DFT results

Task: estimate the PET-OMat-S (machine-learned potential) result for cubic ordered Si0.5Sn0.5 (F-43m).
Answer: V/N 28.0 Å³/atom

Q: What does PBE give for cubic Pr-Co-Al compound Pr5Co3Al2 (I213)?
A: The unit cell dimension a is 9.768 Å.

Task: estimate the GW (G0W0 from PBE) result for BaPbTi2O6 (P4mm) (on the lattice of SrPbTi2O6).
Answer: calculated E_g (direct) 3.433 eV

In the lab, unstrained Al4C3 (R-3m) shows a volume of 11.42 Å³/atom (diffraction).
Q: What does PBE+D3 give for rhombohedral aluminum carbide (R-3m) (biaxially strained by +0.8% in the (0001) plane)?
A: The V/N is 11.5 Å³/atom.

Task: estimate the optB88-vdW result for PtNiTe2 (R3m) (+0.75% biaxial strain in the (0001) plane).
Answer: D(E) averaged from about 0.2 eV below to about 0.2 eV above E_F 0.550 states/eV per atom, average band velocity magnitude at E_F 6.397 10⁵ m/s, strain energy per atom 1.101 meV atom⁻¹ and average of the two in-plane principal stresses (tension taken as positive) 1.080 GPa

Task: estimate the LDA result for monoclinic ordered Rb0.5K0.5H2N (Pm) (+1.5% [100] uniaxial strain).
Answer: V/N 12.7 Å³/atom

Q: What does rev-vdW-DF2 give for rhombohedral SrPbSbI (R3m)?
A: The heat of formation is -1.04 eV/atom.

Q: What does MACE-MPA-0 (machine-learned potential) give for Ga4Al3As6Bi (I-4m2)?
A: The bulk modulus B is 62 GPa.

Q: What does mBJ give for rhombohedral AgCrSSe (R3m) (constrained to the NaCrSSe lattice)?
A: The net magnetization is 0.75 Bohr magnetons per atom.

Task: estimate the PBE result for hcp tin (P63/mmc) (3 GPa).
Answer: D(E) averaged from about 0.2 eV below to about 0.2 eV above E_F 0.501 states/eV per atom

Task: estimate the PBE result for rhombohedral B4P2AsSb (R3m).
Answer: shear sound speed (polycrystalline) 5.187 km s⁻¹ and Debye temperature (elastic) 705.4 K

Experiment gives HfN (Fm-3m) a bulk modulus of 260 GPa.
Q: What does SevenNet-0 (machine-learned potential) give for rock-salt HfN (Fm-3m)?
A: The bulk modulus B is 280 GPa.

Q: What does PBEsol give for monoclinic ordered In0.25Ga0.75As (Cm)?
A: The mean distance between the arsenic site and the 4 closest atoms is 2.499 Å.

Q: What does MS2 give for a sheet of TaMoSe4?
A: The vacuum work function is 5.59 eV.

As measured, GaAlO3 (alloy, R-3c) has a band gap of 6.45 eV (film, XPS energy-loss onset).
Task: estimate the revPBE result for rhombohedral gallium aluminum oxide GaAlO3 (R3c) (+1% [1-100] uniaxial strain).
Answer: calculated VBM–CBM gap 3.99 eV

Task: estimate the PET-MAD-S 1.6 (machine-learned potential) result for Ta2Nb3N5 (P-6m2).
Answer: lowest q = 0 optical phonon frequency ν_opt (minus sign if imaginary) 86.51 cm⁻¹

Task: estimate the r2SCAN result for hexagonal magnesium zirconium indium carbide MgZrInC (P-6m2).
Answer: unit cell dimension a 3.378 Å, cell parameter along the c axis 14.89 Å, density 5.469 g cm⁻³ and mean NN distance 2.495 Å

Q: What does PBEsol give for sinoite (disilicon dinitride oxide) (8 GPa)?
A: The calculated VBM–CBM gap is 5.40 eV.

Q: What does GLLB-SC give for rhombohedral sodium gold bromide NaAuBr2 (R-3m) (0.5 GPa)?
A: The conduction-band effective mass is 0.30 mₑ.

When unstrained Sc2O3 (Ia-3) is measured, the volume is 11.89 Å³/atom (296 K, diffraction).
Task: estimate the PBEsol result for A-type scandium oxide (+1.2% [11-20] uniaxial strain).
Answer: V/N 10.9 Å³/atom

Q: What does SevenNet-0 (machine-learned potential) give for tetragonal Fe-Pt-Pd compound Fe2PtPd (I4/mmm)?
A: The heat of formation is -0.17 eV/atom.

Task: estimate the GFN1-xTB (tight binding) result for monoclinic Cu3BrI2 (Cm) (atomic ordering with Imm2 symmetry).
Answer: V/N 28.0 Å³/atom

Task: estimate the LAK result for rhombohedral ordered InP0.8As0.2 (R3m) (+4.5% shear, axes [0001] and [1-100]).
Answer: hole effective mass m_h* harmonically averaged over directions 0.204 mₑ, strain energy per atom 4.927 meV atom⁻¹ and τ 1.287 GPa

Q: What does LDA give for monoclinic SnPtS2Se2 (Pm)?
A: The heat of formation is -0.46 eV/atom.